Calculated properties

Crystal & Space group & Case & Theory & Remark & Result & measured \\
\hline
chalcopyrite MgSiP2 & I-42d & (110) surface & the study of adsorption in HSE06+D4 (starting from r²SCAN+rVV10's structures) & - & adsorption energy E_ads of CO calculated using HSE06 with the D4 dispersion correction -0.62 eV & - \\
BiCuSr & P6₃/mmc & (10-13) surface plane & r²SCAN+rVV10 & - & surface energy 0.87 J m-2 & - \\
La3IrPt & R3 & - & DFT (r2SCAN) & - & G 10 GPa; E-modulus 28 GPa & - \\
Sc7GaAl24N32 & Cmm2 & - & r²SCANh & - & computed band gap including spin-orbit coupling 4.17 eV; density 3.41 g/cm³; energy above the lowest-energy combination of other phases 185 meV atom⁻¹ & - \\
Co2NbGa & Fm-3m & - & DFT (r2SCAN) & - & vF (rms) 4.88 10⁵ m/s; ħω_p,a 3.07 eV; ħω_p,b 3.07 eV; plasma frequency along the c axis 3.07 eV & - \\
MgBiS₂Br & C2/m & (101) surface plane & DFT (r2SCAN) & - & surface energy 0.29 J m-2 & - \\
Zn₂TeI₃ & P2₁/c & - & hybrid DFT (HSE06) & - & computed Eg (direct) 2.82 eV & - \\
Ru₁₂Th₂As₇ & P-6 & Heᵢ & DFT (r2SCAN) & - & change in total magnetic moment of the cell on adding one He atom 0.00 μB & - \\
Y5Si3 & P63/mcm & - & DFT (r2SCAN) & - & total magnetic moment per atom 0.00 Bohr magnetons per atom & - \\
InCo₂Y₆ & Immm & - & r²SCAN+rVV10 & - & density 5.55 g/cm³; energy above the lowest-energy combination of other phases 13 meV atom⁻¹; atomization energy per atom 4.52 eV/atom; electronic density of states at the Fermi level N(EF) 0.67 per eV per atom & - \\
Bi₃Te₂Se₂ & C2/m & (201) surface plane & r²SCAN+rVV10 & - & vacuum work function 4.36 eV & - \\
NbAs & I4₁md & (001) surface plane & DFT-PBEsol & - & surface energy 2.23 J m-2 & - \\
CdCu₂GeTeS₃ & Cm & (010) surface plane & DFT (r2SCAN) & - & surface energy 0.47 J m-2 & - \\
Ir₁₇FeMg₃₆ & P4/mmm & (001) surface plane & DFT (r2SCAN) & - & surface energy 0.59 J m-2 & - \\
alpha-NaFeO2-type SrHfN2 & R-3m & no spin & DFT (r2SCAN) & - & formation energy per atom -1.60 eV/atom & - \\
GdO₂H₂Cl & P2₁/m & - & a calculation of Ce³⁺'s light (r²SCAN+U ΔSCF and a learned potential's force constants) & - & width of each of the two Ce³⁺ emission bands at 300 K 302 meV & - \\
ordered AgIn₀.₅Al₀.₅Te₂ & I-4 & - & the study of doping limits (r²SCAN, against HSE06's band edges) & - & CBM energy minus n-type Fermi-level pinning energy 0.39 eV; Fermi-level limit for hole doping, measured upward from the top of the valence band -0.09 eV & - \\
V₂Nb₂C₃ & C2/m & Clᵢ & DFT (r2SCAN) & - & binding energy of a single interstitial Cl atom -2.29 eV; ΔV on adding one Cl atom 16.1 Å³; change in total magnetic moment of the cell on adding one Cl atom 0.00 μB & - \\
In₂SbSe & I4₁/amd & - & r²SCAN+rVV10 & - & formation energy per atom -0.37 eV/atom & - \\
Pt₂Se₃ & R-3m & - & DFT (r2SCAN) & - & total magnetic moment per atom 0.00 Bohr magnetons per atom & - \\
YPt7Sb2 & I4/mmm & (118) surface & DFT (r2SCAN) & - & vacuum work function 4.77 eV & - \\
ScYSe₃ & Pnma & V_{Sc}⁰ & DFT (r2SCAN) & - & M_tot(with vacancy) − M_tot(pristine) 0.00 μB & - \\
Ni2GeO4 & Fd-3m & (100) surface, atoms: as cut & HSE06, as a correction to r²SCAN+U+rVV10 & - & ionization energy I from DFT-HSE06 7.47 eV; HSE06 electron affinity 3.53 eV & - \\
PdNbB & Cmcm & - & DFT (r2SCAN) & - & density 9.31 g/cm³; energy above the lowest-energy combination of other phases -1 meV atom⁻¹; atomization energy per atom 6.21 eV/atom; electronic density of states at the Fermi level N(EF) 0.45 per eV per atom & - \\
ordered BeGeAs₀.₅P₁.₅ & C2 & - & hybrid DFT (HSE06) & - & computed energy band gap 1.47 eV & - \\
IrHf₂ & Pnma & spin-paired calculation & DFT (r2SCAN) & - & density 15.27 g/cm³; atomization energy per atom 7.43 eV/atom; electronic density of states at the Fermi level N(EF) 0.626 per eV per atom & - \\
K₂GeSe₃ & P-1 & - & r²SCAN+rVV10 & - & density 3.49 g/cm³; energy above the lowest-energy combination of other phases -10 meV atom⁻¹; atomization energy per atom 3.34 eV/atom & density 3.48 g/cm³ (triclinic, directly measured density) \\
YB₃O₆ & C2 & - & DFT (r2SCAN) & - & density 3.05 g/cm³; energy above the lowest-energy combination of other phases 37 meV atom⁻¹; atomization energy per atom 6.90 eV/atom & - \\
TiCu₂S₄ & Imma & - & DFT (r2SCAN) & - & minimum site-exchange energy of two unlike atoms 0.79 eV & - \\
In₅KS₇ & P2₁/m & - & DFT (r2SCAN) & - & G 24 GPa; E-modulus 60 GPa & - \\
PbLu₃C₂ & P6₃/mmc & - & DFT (r2SCAN) & the magnetic order is undecided & total magnetic moment per atom 0.08 Bohr magnetons per atom & - \\
NiHf₅Sb₃ & P6₃/mcm & (21-30) surface plane, spin-paired calculation & r²SCAN+rVV10 & - & vacuum work function 4.16 eV & - \\